monoclinic Cu₂SiS₃ in Cc / PBEsol / formation energy per atom -0.50 eV/atom
Lu2Mo2C3 in C2/m, -0.75% biaxial strain in the (001) plane / PBEsol / optical reflectivity at a wavelength of 589 nm 48.19 % / RI at 589 nm 3.413 / absorption index k at 589 nm 2.622 / RI at 193 nm 2.009 / absorption index k at 193 nm 2.128
Pd₇Cd in Fm3̄m / PET-MAD-S 1.6 (machine-learned potential) / wavenumber of the lowest-lying optical phonon at the Brillouin zone centre (negative if imaginary) 97.26 cm^-1
SrTa₂O₆ in P3̄1m, biaxially strained by +2.4% in the (101̄0) plane / r2SCAN / strain energy Es 7.651 meV atom⁻¹ / mean in-plane normal stress in the tension-positive convention 3.640 GPa
C6H8B2O4 in P-1, +2.4% biaxial strain in the (010) plane / LDA (remark: doubtful) / hole effective mass (harmonic mean over directions) 1.774 m_0
Ca2CoAlO6 in C2/m, on the lattice of Ca2IrAlO6 / vdW-DF2 / density of states N(E) averaged over approximately EF ± 0.2 eV 0.515 states/eV per atom / spin polarisation of the electronic states near the Fermi level -98.28 % / maximum local spin moment 1.090 Bohr magnetons
SnHg3S4 in P-43m / HSE06 (remark: doubtful) / electron effective mass m* 0.63 m_0
Pb₂Hg₃SnS₆ in P3m1 / PET-OMat-S (machine-learned potential) / formation energy per atom -0.23 eV/atom
Cu2NiSnO4 in P2/m, spins up-up-down-down / PBEsol / average nearest-neighbor distance ⟨dNN⟩ 1.881 angstrom
Ca₂LuAgTe₄ in P2/m / PBEsol / Debye temperature (elastic) 208.1 K
Cr₃Fe₅ in Cmmm / PBEsol (remark: doubtful) / volume per atom 10.5 A^3/atom
Ca4As2HBr in R-3m / HSE06 / calculated smallest direct gap 2.469 eV / hole effective mass (harmonic mean over directions) 0.694 m_0
Y₄BiSb₃ in Cmmm / r2SCAN / formation energy per atom -1.34 eV/atom
CrAg₅P in P4/mmm / PBEsol (remark: not the ground state; doubtful) / magnetocrystalline anisotropy K per atom (K > 0 for an easy axis) -0.010 meV atom⁻¹ / magnetocrystalline anisotropy energy density (positive for an easy axis) -0.090 MJ/m³
Ti2Ir2Co2ZnGa in P-4m2 / PBEsol / transverse elastic wave velocity in the polycrystal 2.143 km/s / Debye temperature (elastic) 306.1 K
C₄H₆N₆O₃ in C2/c / rVV10 (remark: doubtful) / hole effective mass (harmonic mean over directions) 4.382 m_0
Ti₃ZrS₃Se₅ in Cm, at p = 8 GPa / LDA / calculated bandgap 0.00 eV
In4AlN3As2 in Cm, +2% uniaxial strain along [010], other dimensions held / PBEsol / density of states N(E) averaged over approximately EF ± 0.2 eV 0.079 states/eV per atom / strain energy Es 3.414 meV atom⁻¹ / uniaxial stress (+ tensile, − compressive) 2.976 GPa
Ag₂TaNbO₆ in R3 / MACE-MPA-0 (machine-learned potential) / volume per atom 12.7 A^3/atom
CoGaAl2 in Cmcm / r2SCAN / formation energy per atom -0.23 eV/atom
PdAuCu₃ in C2/c, +1.5% shear deformation between [010] and [100] / r2SCAN / density of states N(E) averaged over approximately EF ± 0.2 eV 0.289 states/eV per atom / strain energy Es 0.635 meV atom⁻¹ / shear stress 1.014 GPa
CsK₃Cl₈F₄ in I4/mmm / r2SCAN / formation energy per atom -1.54 eV/atom
LaO₂ in C2/m / SevenNet-l3i5 (machine-learned potential) / volume per atom 15.7 A^3/atom
TaMoIrRh in Pmmm / r2SCAN / Debye temperature (elastic) 391.3 K
Co2Ru4Ni6Cu3 in C2/m, -2.25% uniaxial strain along [010] / PBEsol / density of states N(E) averaged over approximately EF ± 0.4 eV 1.195 states/eV per atom / spin polarisation of the electronic states near the Fermi level -13.12 % / maximum local spin moment 0.969 Bohr magnetons / strain energy Es 5.734 meV atom⁻¹ / uniaxial stress (+ tensile, − compressive) -7.408 GPa
Zr₆ZnBi₂ in P6̄2m / PBEsol / formation energy per atom -0.40 eV/atom
TiZnIn in P6₃/mmc / r2SCAN / mass density 7.209 g/cc / average nearest-neighbor distance ⟨dNN⟩ 2.724 angstrom / lattice parameter a 4.482 angstrom / lattice constant c 6.041 angstrom / avg. NN distance at the In site (3 neighbors) 2.587 angstrom
HfZrMo₄O₁₆ in Pm / r2SCAN / calculated smallest direct gap 3.782 eV
C7H3F2N in P21/m / rVV10 / volume per atom 11.3 A^3/atom; vs lab value: volume = 11.80 Å³/atom (172 K, diffraction)
Cr₄AlN₃ in P6₃/mmc / r²SCAN+rVV10 / net magnetic moment μ 1.30 μB/atom
SrMg₂P₂O₈ in R3̄ / MACE-MPA-0 (machine-learned potential) / C44 38.71 GPa / polycrystalline Poisson's ratio ν (Hill average) 0.216 / longitudinal sound speed in the polycrystalline material 5.953 km/s / transverse elastic wave velocity in the polycrystal 3.584 km/s / Debye temperature (elastic) 517.8 K
In₂Ga₃AlAs₆ in P1 / PBEsol / calculated bandgap 0.27 eV